Task: estimate the LDA result for Sn3Si4Ge7 (space group R3m).
Answer: computed electronic band gap 0.00 eV

Task: estimate the HSE06 result for rhombohedral FeIr3 (space group R-3m, no. 166).
Answer: computed electronic band gap 0.00 eV

Q: What does HSE06 give for LuHfSbO6 (space group P312) (on the lattice of LaHfSbO6)?
A: The computed electronic band gap is 4.51 eV.

Q: What does N12-SX give for rhombohedral MgZn3O4 (space group R-3m, no. 166) (at 4 GPa)?
A: The computed electronic band gap is 3.51 eV.
Experimentally, Mg0.25Zn0.75O (alloy, wurtzite, P63mc) has a band gap of 3.8 eV (film, 300 K, optical absorption).

Task: estimate the HSE06 result for orthorhombic Nb3RuCN2 (space group Imm2, no. 44).
Answer: computed electronic band gap 0.00 eV

Q: What does HSEsol give for monoclinic Mg3ZnCd (space group Cm, no. 8)?
A: The computed electronic band gap is 0.00 eV.

Q: What does revPBE0 give for monoclinic AlNbO4 (-1% biaxial strain in the (001) plane)?
A: The computed electronic band gap is 5.94 eV.

Task: estimate the r2SCAN result for Al2SiSe (space group I-42d) (on the lattice of Al2SiTe).
Answer: computed electronic band gap 1.67 eV

Task: estimate the DD-RSH-CAM result for rhombohedral La4Ti3O12 (space group R-3, no. 148).
Answer: computed electronic band gap 5.65 eV
As measured, it has a band gap of 3.95 eV (powder, diffuse reflectance onset).

Task: estimate the HSE06 result for orthorhombic Cd3STe2 (space group Imm2, no. 44).
Answer: computed electronic band gap 1.40 eV

Q: What does HSE06 give for tetragonal Rb5LiSOTe (space group P4mm, no. 99)?
A: The computed electronic band gap is 2.45 eV.

Task: estimate the LDA (VWN) result for Mg2Co3Ga (space group R-3m) (-1% biaxial strain in the (0001) plane).
Answer: computed electronic band gap 0.00 eV

Task: estimate the HSE06 result for TiRhCu (space group C2/c) (+4.5% biaxial strain in the (010) plane, other dimensions held).
Answer: computed electronic band gap 0.00 eV

Task: estimate the r²SCANh result for tetragonal NaYO2 (space group I41/amd, no. 141).
Answer: computed electronic band gap 5.86 eV

Task: estimate the HSE06 result for Cs3Bi3Te2SSe3 (space group Cm).
Answer: computed electronic band gap 1.58 eV

Task: estimate the r2SCAN result for BaSrAg2S2Se (space group Cm) (at 3 GPa).
Answer: computed electronic band gap 1.37 eV

Q: What does HSE06 give for trigonal NbMo2Se2Te4 (space group P3m1, no. 156) (-1.5% biaxial strain in the (0001) plane)?
A: The computed electronic band gap is 0.00 eV.

Q: What does HSE06 give for tetragonal Pd2FeAu (space group P4/mmm, no. 123) (remark: doubtful: it relaxed to a cell whose proportions differ from the given one's by over 8%)?
A: The computed electronic band gap is 0.00 eV.

Q: What does TM give for tetragonal MgAlIn2 (space group I-4m2, no. 119) (-1.5% biaxial strain in the (001) plane)?
A: The computed electronic band gap is 0.00 eV.

Q: What does SOGGA give for hexagonal La2PdCuGe2 (space group P-6m2, no. 187)?
A: The computed electronic band gap is 0.00 eV.

Q: What does PBEsol give for La2Pd3Ge (space group R-3m)?
A: The computed electronic band gap is 0.00 eV.

Task: estimate the DD-r²SCANH result for tetragonal Ga4NP2As (space group I-42m, no. 121).
Answer: computed electronic band gap 1.59 eV

Task: estimate the HSE06 result for Al6P5As (space group C222) (at 1 GPa).
Answer: computed electronic band gap 2.14 eV

Task: estimate the r2SCAN result for triclinic BaAu2SiTe3Se (space group P1, no. 1).
Answer: computed electronic band gap 0.81 eV

Q: What does DD-r²SCANH+SOC give for trigonal K6O2Se (space group P-31m, no. 162)?
A: The computed electronic band gap is 3.32 eV.

Q: What does DD-PBE0 give for rhombohedral Hf3S5Se (space group R3, no. 146)?
A: The computed electronic band gap is 1.70 eV.
In the lab, Hf3S5Se (alloy, P-3m1) shows a band gap of 1.73 eV (300 K, optical absorption edge).

Q: What does HSE06 give for Be2Zn2TeSe3 (space group Pm) (+2% biaxial strain in the (100) plane)?
A: The computed electronic band gap is 2.28 eV.

Q: What does HISS+SOC give for tetragonal PbMgSSe (space group P-4m2, no. 115)?
A: The computed electronic band gap is 1.28 eV.

Q: What does PBEsol0 give for rhombohedral PtN2O2 (space group R-3m, no. 166)?
A: The computed electronic band gap is 4.05 eV.

Q: What does HSE06 give for tetragonal SnBiO2Br (space group I4mm, no. 107)?
A: The computed electronic band gap is 2.23 eV.

Task: estimate the optB88-vdW result for tetragonal ZnPtPd2 (space group P4/mmm, no. 123).
Answer: computed electronic band gap 0.00 eV

Q: What does HSE06 give for tetragonal RbMgCsF4 (space group I4mm, no. 107)?
A: The computed electronic band gap is 8.23 eV.